{"compound": "magnesium vanadium oxide MgVO3", "space_group": "Cmcm, no. 63", "system": "(110)-oriented surface, 9.3 Å thick film", "method": "N12-SX", "largest local magnetic moment (spin contribution) [μB]": 0.964}
{"compound": "SrCoTeO5", "space_group": "C2/c, no. 15", "method": "r2SCAN+rVV10", "largest local magnetic moment (spin contribution) [μB]": 2.528}
{"compound": "FeNb2O6", "space_group": "C2/m", "system": "(010) surface, 7.5 Å film", "method": "HSE06", "largest local magnetic moment (spin contribution) [μB]": 3.560}
{"compound": "MoGe11N16", "space_group": "P2/m, no. 10", "method": "TPSS", "remark": "doubtful: the moment doesn't fit the electron count, so bands are partly filled on this k-mesh", "largest local magnetic moment (spin contribution) [μB]": 0.724}
{"compound": "zircon-type lanthanum vanadate", "system": "cerium replacing vanadium, sublattice concentration 1/6", "method": "mBEEF", "largest local magnetic moment (spin contribution) [μB]": 0.189}
{"compound": "manganese platinum oxide MnPt3O8", "space_group": "R-3m, no. 166", "method": "HSEsol", "remark": "not the ground state", "largest local magnetic moment (spin contribution) [μB]": 3.110}
{"compound": "potassium palladium cobalt sulfide K2Pd2CoS4", "space_group": "Fmmm, no. 69", "system": "(110)-oriented surface, 10.5 Å thick film", "method": "HSE06", "largest local magnetic moment (spin contribution) [μB]": 2.253}
{"compound": "CoOsF6", "space_group": "R-3", "method": "r²SCAN", "largest local magnetic moment (spin contribution) [μB]": 2.711}
{"compound": "Na2HSI", "space_group": "P21/m", "system": "P substituting for S, 1 in 8", "method": "LDA", "remark": "doubtful: differences from other cells or methods may come from unequal k-meshes, smearings or other settings", "largest local magnetic moment (spin contribution) [μB]": 0.320}
{"compound": "monoclinic gadolinium oxyorthosilicate", "method": "GGA-PBEsol", "largest local magnetic moment (spin contribution) [μB]": 6.802}
{"compound": "Ca2Cr3O8", "space_group": "C2/m", "system": "(110) surface, 10.2 Å film", "method": "r²SCAN", "largest local magnetic moment (spin contribution) [μB]": 2.409}
{"compound": "Rb2VCl3F (100) surface", "space_group": "Immm, no. 71", "system": "8.4 Å thick film", "method": "AM05", "remark": "not the ground state", "largest local magnetic moment (spin contribution) [μB]": 2.781}
{"compound": "chromium selenide bromide (CrSeBr)", "space_group": "Pmmn, no. 59", "system": "nanosheet, 1L nanosheet", "method": "r2SCAN+rVV10", "largest local magnetic moment (spin contribution) [μB]": 3.024, "orbital moment of the most magnetic element [μB]": 0.002}
{"compound": "lithium thallium manganese bromide Li2TlMnBr6", "space_group": "P-1, no. 2", "system": "(100)-oriented surface, 5.2 Å thick film", "method": "GGA-PBEsol", "largest local magnetic moment (spin contribution) [μB]": 3.677}
{"compound": "BaAgCrTe3", "space_group": "P21/m", "system": "(010) surface, 8.5 Å film", "method": "vdW-DF2", "largest local magnetic moment (spin contribution) [μB]": 2.971}
{"compound": "Ta4MoS10", "space_group": "R3m", "system": "V substituting for Ta (site 4 of 4), 8.33% V", "method": "r2SCAN+D3(BJ)", "largest local magnetic moment (spin contribution) [μB]": 1.531}
{"compound": "HgCoC4N4S4", "space_group": "C2, no. 5", "method": "r2SCAN+rVV10", "remark": "doubtful: it relaxed to a cell whose proportions differ from the given one's by over 8%", "largest local magnetic moment (spin contribution) [μB]": 2.487}
{"compound": "silver chromium gallium fluoride Ag2CrGaF8", "space_group": "Cmmm, no. 65", "method": "HISS", "largest local magnetic moment (spin contribution) [μB]": 2.562}
{"compound": "NpRh2Ge2", "space_group": "I4/mmm", "system": "(100) surface, 4.0 Å film", "method": "GGA-PBEsol", "remark": "doubtful: the result may have an error that comes from the set-up or the analysis", "largest local magnetic moment (spin contribution) [μB]": 3.377}
{"compound": "MgV2O2F6", "space_group": "C2", "method": "r²SCAN", "largest local magnetic moment (spin contribution) [μB]": 0.850}
{"compound": "rhombohedral CrCl3", "space_group": "R-3", "method": "vdW-DF-C09", "largest local magnetic moment (spin contribution) [μB]": 2.793, "experimental value": "ordered moment 2.86 μB (for Cr, at 5.5 K, by neutron diffraction, on a single crystal)"}
{"compound": "KMnSbI6", "space_group": "P312", "system": "(11-20) surface, 11.3 Å film", "method": "GGA-PBEsol", "remark": "doubtful: the result may have an error that comes from the set-up or the analysis", "largest local magnetic moment (spin contribution) [μB]": 4.412}
{"compound": "Ir-Co-Al compound IrCo2Al", "space_group": "P4/mmm, no. 123", "system": "(110)-oriented surface, 5.5 Å thick film", "method": "r2SCAN+rVV10", "largest local magnetic moment (spin contribution) [μB]": 1.860}
{"compound": "Rb2RuI6", "space_group": "Fm-3m", "system": "(111) surface, 12.7 Å film", "method": "WC", "largest local magnetic moment (spin contribution) [μB]": 1.382}
{"compound": "sodium molybdenum fluoride NaMoF6", "space_group": "Fm-3m, no. 225", "system": "(001)-oriented surface, 4.2 Å thick film", "method": "HSE06", "largest local magnetic moment (spin contribution) [μB]": 0.600}
{"compound": "lanthanum chromium sulfide LaCrS3", "space_group": "Pnma, no. 62", "system": "(001)-oriented surface, 6.5 Å thick film", "method": "HISS", "largest local magnetic moment (spin contribution) [μB]": 3.065}
{"compound": "zircon-type ZrSiO4", "system": "ruthenium replacing silicon, sublattice concentration 1/8", "method": "r²SCAN", "remark": "doubtful", "largest local magnetic moment (spin contribution) [μB]": 1.057}
{"compound": "NaMnBi", "space_group": "P4/nmm", "method": "MS-B86bl", "largest local magnetic moment (spin contribution) [μB]": 4.006, "experimental value": "ordered moment 4.58 μB (PbFCl type, for Mn, extrapolated to 0 K)"}
{"compound": "Mn-Fe-Co-Ni compound MnFe3CoNi", "space_group": "P4mm, no. 99", "system": "(110)-oriented surface, 6.9 Å thick film", "method": "GGA-PBEsol", "remark": "doubtful", "largest local magnetic moment (spin contribution) [μB]": 3.184}
{"compound": "UCu2Si2", "space_group": "I4/mmm", "system": "(100) surface, 7.8 Å film", "method": "LDA", "remark": "doubtful: the result may have an error that comes from the set-up or the analysis", "largest local magnetic moment (spin contribution) [μB]": 2.290}
{"compound": "Zr-Cu-In compound ZrCu2In", "system": "(110)-oriented film, t ≈ 9 Å, outermost Cu atoms replaced with Co", "method": "HISS", "remark": "doubtful", "largest local magnetic moment (spin contribution) [μB]": 1.856}
{"compound": "TlGeVCl6", "space_group": "P312, no. 149", "method": "N12", "largest local magnetic moment (spin contribution) [μB]": 1.910}